Simulation summary

Task: estimate the PET-OMAD-S (machine-learned potential) result for CsKZnSn (Ama2).
Answer: lowest optical phonon frequency at Γ (imaginary shown as negative) 37.30 cm-1

Q: What does r2SCAN+D3(BJ) give for Hf₃N₇Ti₄ (R3̄m, rhombohedral)?
A: The DOS near EF (about ±0.4 eV) is 0.354 states/eV per atom.

Q: What does DFT-r2SCAN give for CoPtNiAl3 (P4/mmm)?
A: The DOS near EF (about ±0.4 eV) is 0.417 states/eV per atom.

Task: estimate the OFR2 result for a neutral Si-on-N antisite (site 1 of 2) in Hf4SiN3 (P63/mmc) (64-atom cell, from the pure elements) (remark: doubtful: it includes the strain energy of another functional's geometry).
Answer: E_f 5.7 eV

Q: What does PET-MAD-S 1.6 (machine-learned potential) give for Nb3Rh (Fm-3m)?
A: The average volume per atom is 17 Å³/atom.
When Nb3Rh (Pm-3n) is measured, the volume is 16.73 Å³/atom (diffraction).

Task: estimate the DFT-PBEsol result for C₄NbScTi₂ (Imma, orthorhombic).
Answer: formation energy per atom -0.8 eV/atom

Task: estimate the DFT-PBEsol result for a neutral Al-site vacancy (site 1 of 3) in AgAl₈Y₂ (P4/mmm, tetragonal) (33-site supercell, all Δμ = 0 relative to the elemental phases).
Answer: E_f 1.2 eV

Task: estimate the DFT-r2SCAN result for Ag₉GaZn₂ (P4/mmm, tetragonal).
Answer: DOS near EF (about ±0.4 eV) 0.280 states/eV per atom

Task: estimate the PBEsol+D3(BJ) result for As substituting for Se in CsNa2SbSe4 (I-42m) (1 in 16).
Answer: net spin magnetic moment per cell 1 μ_B and largest atomic spin magnetic moment 0.715 μ_B

Q: What does DFT-HSE06 give for Co₂Ge₃Ni₆Si (Pm, monoclinic)?
A: The DOS near EF (about ±0.4 eV) is 0.335 states/eV per atom.

Task: estimate the DFT-HSE06 result for K4Si2AsP3 (Cm) (remark: doubtful: it includes the strain energy of another functional's geometry).
Answer: K₂SiP₂–K₂SiAs₂ mixing energy (Ibam endmembers as reference) 1.410 meV atom⁻¹

Task: estimate the r2SCAN+SOC result for the (1 1 0) facet of CuPdV₃ (I4mm, tetragonal) (6.4 Å thick layer).
Answer: calculated band-gap energy 0.0 eV

Task: estimate the DFT-PBEsol result for CoRuSi₂Ta₂ (R3̄m, rhombohedral).
Answer: DOS near EF (about ±0.4 eV) 0.700 states/eV per atom

Q: What does PBEsol+DMFT give for C₃MoTi₂W (P1, triclinic)?
A: The maximum dynamically screened moment of a d shell in the paramagnetic state is 0.062 μ_B and the largest instantaneous d-shell magnetic moment is 1.736 μ_B.

Task: estimate the DFT-HSE06 result for the (1 1 0) facet of AuSb₂Sn (I4̄2d, tetragonal) (4.5 Å thick layer) (remark: doubtful: it includes the strain energy of another functional's geometry).
Answer: surface formation energy 0.4 J m-2

Task: estimate the DFT (LDA) result for As₂Np (P4/nmm, tetragonal).
Answer: net magnetization 0.9 μ_B/atom